| Formula | Space group | Case | Functional | Remark | Result | expt. |
|---|---|---|---|---|---|---|
| Sc$_3$YC$_2$S$_2$ | P3m1 | $\mathrm{C_{S}}$[0] (next to 6 Sc), 32-atom host supercell, chemical potentials taken from the elemental phases | HSE06 | doubtful: it includes the strain energy of another functional's geometry | ΔE$_f$ 7.1 eV | - |
| calcium copper germanide CaCu$_2$Ge | P6$_3$/mmc | - | r2SCAN | - | a 4.150 Å; lattice constant c 9.869 Å; calculated density 5.411 g cm⁻³; average nearest-neighbor distance 2.565 Å; minimum atomic pair distance r$_{min}$ 2.441 Å | - |
| tantalum telluride TaTe$_2$ | - | $\mathrm{Bi_{Ta}}$ in a sheet, on 1 of 12 sublattice sites | mBEEF | doubtful: it includes the strain energy of another functional's geometry | ΔE$_{sub}$ 1.5 eV | - |
| YGeS | P4/nmm | (101) surface, 17.2 Å film | r2SCAN | doubtful | N(E) within ~0.2 eV of E$_F$ 0.260 states/eV per atom | - |
| Sr2SnO4 | Cmce | Zr substituting for Sr, 1 in 8 | PBEsol | - | theoretical widest DOS gap near the Fermi level E$_F$ 1.930 eV; theoretical energy gap between occupied and unoccupied states 1.930 eV | undoped Sr2SnO4 (Cmce): optical gap 4.6 eV (roughly, at an unstated temperature, by optical absorption) |
| TaV3Te8 | R-3m | - | r²SCAN+D3(BJ) | - | total magnetic moment per atom 0.4 μB per atom | - |
| Ni$_2$Ti$_2$GeSi | Pmc2$_1$ | - | r²SCAN+rVV10 | - | heat of formation -0.8 eV/atom | - |
| BiSrBS$_4$ | C2/m | (110) facet, film thickness 11.2 Å | HSE12 | - | E$_{vac}$ − E$_{VBM}$ 6.2 eV | - |
| K$_2$RbCsOI$_2$ | I4mm | $\mathrm{O_{i}}$[0], 35-atom host supercell, chemical potentials taken from the elemental phases | SevenNet-0 (machine-learned potential) | - | ΔE$_f$ -1.1 eV | - |
| Ca4IrPt | C2/c | (001) surface, 7.8 Å film | MS-PBEl | - | theoretical E$_{gap}$ 0.0 eV | - |
| Hf3Ru2Ir | P4/mmm | (110) surface, 9.2 Å film | r2SCAN | - | N(E) within ~0.2 eV of E$_F$ 0.415 states/eV per atom | - |
| In$_5$P$_3$As$_2$ | C2 | - | HSE06 | doubtful: it includes the strain energy of another functional's geometry | heat of formation -0.3 eV/atom | - |
| chalcopyrite ZnSiP$_2$ | I$\bar{4}$2d | $\mathrm{Sb_{Zn}}$, on 1 of 10 sublattice sites | LDA | doubtful | total spin magnetic moment of the cell 0.000 μ_B; largest on-site spin moment 0.000 μ_B | - |
| intermetallic Ba$_2$CuGa$_7$ | Cmm2 | $\mathrm{In_{Ga}}$ (site 2 of 5), on 1 of 21 sublattice sites | HSE06 | - | ΔE$_{sub}$ 0.2 eV | - |
| Y2Se3 | R-3c | (10-11) surface, 5.9 Å film | PBEsol | - | γ$_{surf}$ 0.6 J/m² | - |
| trirutile-type Ta$_2$NiO$_6$ | - | $\mathrm{Mo_{Ni}}$, on 1 of 4 sublattice sites | PBEsol | - | total spin magnetic moment of the cell 7.997 μ_B; largest on-site spin moment 1.651 μ_B | - |